SevenNet-0 (machine-learned potential) run on Ru2Pt2GeSi3 (Pm, No. 6) finished: atomic volume = 15 Å³/atom
GGA-PBE run on Fe2CoPd (P4/mmm, No. 123), (001)-plane biaxial strain: -4.5%, cell clamped out of plane finished: calculated band-gap energy = 0.0 eV
r²SCAN run on Ga2AlSb3 (P3m1, No. 156) finished: G_Hill = 33.42 GPa, VRH-averaged elastic modulus E = 82.90 GPa, elastic tensor component C11 = 102.5 GPa, elastic tensor component C12 = 29.94 GPa, elastic tensor component C13 = 25.87 GPa
GGA-PBE run on SrAl2HfO6 (Imm2, No. 44) finished: distance from strontium to the furthest atom in its first coordination sphere = 2.515 Å
MACE-MPA-0 (machine-learned potential) run on Cd7S2Se5 (R-3m, No. 166) finished: atomic volume = 23 Å³/atom
GGA-PBEsol run on Ag6InSn (P4/mmm, No. 123), uniaxial strain ∥ [001]: +2% finished: average lateral strain = -0.872 %
GGA-PBE run on GeSi4C5 (R3m) finished: atomic volume = 11 Å³/atom
SevenNet-0 (machine-learned potential) run on low cristobalite (SiO2) (remark: without LO-TO splitting) finished: highest Γ-point phonon frequency = 1168 cm-1 [experimental value: highest zone-centre phonon 1196 cm⁻¹ (powder, infrared spectroscopy)]